DFT (PBEsol) predicts that Cs2SiCl3F3 in #42 has a hole mass (harmonic mean over directions) of 1.449 m_e.
PW91 predicts that the (010) surface of Cd3SSeTe in Imm2 (4.4 Å film) has an electron affinity of 3.79 eV.
r2SCAN meta-GGA gives substitutional gallium on the aluminum site (next to 4 As) in Al2PAs in #160 (1 in every 16 substituted) a calculated widest gap near the Fermi level of 1.651 eV and a calculated gap between filled and empty levels of 1.651 eV.
DFT (PBE) gives the (001) surface of rock-salt NbC in Fm-3m (4.5 Å film) a work function of 3.32 eV. As measured, NbC (Fm-3m) has a work function of 3.8 eV.
revPBE+D3(BJ) gives alpha-PbO2-type SnO2 a calculated smallest direct gap of 1.115 eV. Measurements on SnO2 (Pbcn) find a band gap of 3.74 eV (film, optical transmission).
DFT (PBE) gives the (001) facet of WGeSi in #12 (12.2 Å thick film) a surface energy of 1.27 J/m².
HSE06 hybrid DFT predicts that substitutional europium on the indium site in wurtzite InN in #186 (x_Eu = 25%) has a calculated widest gap near the Fermi level of 1.123 eV, a calculated gap between filled and empty levels of 1.123 eV, a net spin moment of the cell of 6 μB and a largest spin moment on one atom of 5.957 μB. In experiments on undoped InN (P63mc), the band gap is 0.7 eV (photoluminescence).
DFT (PBEsol) predicts that a (001)-oriented slab of Hf3C2N (approximately 14 Å thick, with B on the outermost C sites) has a work function of 4.69 eV.